Computed values

## Ta₂Si (ditantalum silicide) (P-3m1)
DFT (LDA) results
computed band gap: 0.0 eV
expt.: Ta2Si (I4/mcm): band gap 0 eV (metallic, no gap)

## B2 caesium chloride
hybrid DFT (HSE06) results
computed band gap: 6.6 eV
expt.: band gap 8.2 eV

## rutile MgF2 (P42/mnm), -2% uniaxial strain along [001]
LAK results
computed band gap: 8.1 eV
expt.: unstrained MgF2 (P42/mnm): band gap 12.2 eV

## CsK3Br4 (Pm-3m)
DFT (PBEsol) results
computed band gap: 4.0 eV

## RuAl (ruthenium monoaluminide) (P3m1), cell parameters taken from AgAl
DFT (PBE) results
computed band gap: 0.0 eV
expt.: unstrained RuAl (Pm-3m): band gap 0 eV (metallic, no gap)

## SbGaP₂ (R3m)
DFT (PBEsol) results
computed band gap: 0.0 eV

## Y2ZnHg (Fm-3m)
DFT (r2SCAN) results
computed band gap: 0.0 eV

## Mg8PbSi3 (Pm-3m)
DFT (PBEsol) results
computed band gap: 0.0 eV